1. CaZnOS in #186, r²SCAN-relaxed geometry: LAK calculated minimum direct band gap 3.79 eV; vs observed: band gap = 4.27 eV (powder, diffuse reflectance)